Nb2Fe3Ni (R-3m) (spins parallel) was studied in r2SCAN meta-GGA, where its density of states within about 0.2 eV of the Fermi energy equals 1.047 states/eV per atom, its spin polarization around the Fermi energy equals -7.80 % and its maximum local spin moment equals 1.983 μ_B.

Within DFT (PBEsol), ZrNb3Ru (R3m) is found to have a V/N of 17 Å³/atom.

B2 PtAl (Pm-3m) was studied in AM05+SOC, where its V/N equals 14 Å³/atom.

Au6CdAs (Pmm2, orthorhombic) was studied in PET-OMat-S (machine-learned potential) (remark: without LO-TO splitting), where its highest phonon wavenumber at q = 0 (without LO–TO splitting) equals 135 cm-1.

Within r2SCAN meta-GGA, Zr2Mo2CrC5 (R3m, rhombohedral) ([0001] axis strained uniaxially by +1%) is found to have a V/N of 11 Å³/atom.

Zn2OCl2 (Fddd, orthorhombic) ([001] axis strained uniaxially by +1%) was studied in r2SCAN meta-GGA, where its strain energy equals 0.563 meV per atom and its longitudinal stress in uniaxial tension (+) or compression (−) equals 0.972 GPa.

CuF3 (copper(III) fluoride) (C2/m, monoclinic) was studied in r2SCAN meta-GGA, where its total magnetic moment per atom equals 0.5 μB per atom.

Within PBEsol+U, AgBi3O6 (P2/m, monoclinic) (cell parameters taken from CuBi3O6) is found to have a hole effective mass mh* harmonically averaged over directions of 2.932 m_e.

Within DFT (PBEsol), La2Ag3Al (Fmmm, orthorhombic) (remark: without LO-TO splitting) is found to have a highest phonon wavenumber at q = 0 (without LO–TO splitting) of 264 cm-1.

Within r2SCAN+D3(BJ), C8H8I4 (P2_1/c, monoclinic) ([010] axis strained uniaxially by +2%) is found to have a longest I bond length in the first coordination shell of 2.113 Å.

Ga2Al3BAs6 (Cm, monoclinic) was studied in GFN1-xTB (tight binding), where its V/N equals 21 Å³/atom.

Within r2SCAN0, melilite-type Ba2CuGe2O7 is found to have a calculated band gap Eg of 5.1 eV.

YZnSn (P63/mmc) (+1% biaxial strain in the (0001) plane) was studied in r2SCAN meta-GGA, where its density of states within about 0.2 eV of the Fermi energy equals 0.443 states/eV per atom and its mean in-plane stress (negative in compression) equals 1.190 GPa.

Within DFT (PBEsol), Co2Ag3Cu3 (Amm2, orthorhombic) (sheared by +3% between the [010] and [001] axes) is found to have a density of states within about 0.2 eV of the Fermi energy of 1.014 states/eV per atom, a spin polarization around the Fermi energy of -70.75 %, a maximum local spin moment of 1.540 μ_B, a strain energy of 2.828 meV per atom and a tangential stress of 2.288 GPa.

AlGaNb2O8 (Cm, monoclinic) ([001] axis strained uniaxially by +0.5%) was studied in DFT (PBEsol), where its V/N equals 12 Å³/atom.

Within DFT (PBEsol), La2NiAs (Pnma) is found to have a density of states within about 0.4 eV of the Fermi energy of 0.778 states/eV per atom, a VRH shear modulus G of 31.08 GPa, a Hill-averaged Young's modulus of 80.87 GPa, a polycrystalline Poisson's ratio ν (Hill average) of 0.301, a longitudinal sound speed in the polycrystalline material of 3.890 km/s and an isotropic aggregate VS of 2.075 km/s.

AgHF2 (silver hydrogen fluoride) (P6_3/mmc, hexagonal) (+2.4% (0001) biaxial strain) was studied in HSE06 hybrid DFT, where its calculated band gap Eg equals 3.7 eV.

Within LMBJ, Y2CF2 (P-3m1, trigonal) is found to have a calculated direct gap Eg,dir of 2.280 eV.

Within DFT-LDA, C4H12Sb10S8 (P-1, triclinic) (pressure: 2 GPa) is found to have a hole effective mass mh* harmonically averaged over directions of 1.774 m_e.

Within HSE06 hybrid DFT, SrGaSiH (P3m1) (+1.2% biaxial strain in the (10-10) plane) is found to have a calculated direct gap Eg,dir of 1.679 eV, a strain energy of 1.856 meV per atom and a mean in-plane stress (negative in compression) of 1.344 GPa.

Within r2SCAN+D3(BJ), ZrPtS4 (P2/m, monoclinic) (-1% (100) biaxial strain) is found to have a hole effective mass mh* harmonically averaged over directions of 0.634 m_e, a strain energy of 2.049 meV per atom and a mean in-plane stress (negative in compression) of -1.554 GPa.

CoCuAl3 (I4mm, tetragonal) was studied in r2SCAN meta-GGA, where its V/N equals 13 Å³/atom.

Within r2SCAN+D3(BJ), KInP2S7 (C2, monoclinic) is found to have a V/N of 25 Å³/atom. As measured, it has a volume of 24.74 Å³/atom (diffraction).

Zr2Fe8SiGe3 (Amm2) (spins ferromagnetic) was studied in r2SCAN meta-GGA, where its lattice parameter a equals 3.884 Å, its unit-cell parameter b equals 10.01 Å, its lattice constant c equals 10.06 Å, its mass density equals 7.432 g/cm^3 and its nearest-neighbor distance averaged over all atoms equals 2.473 Å.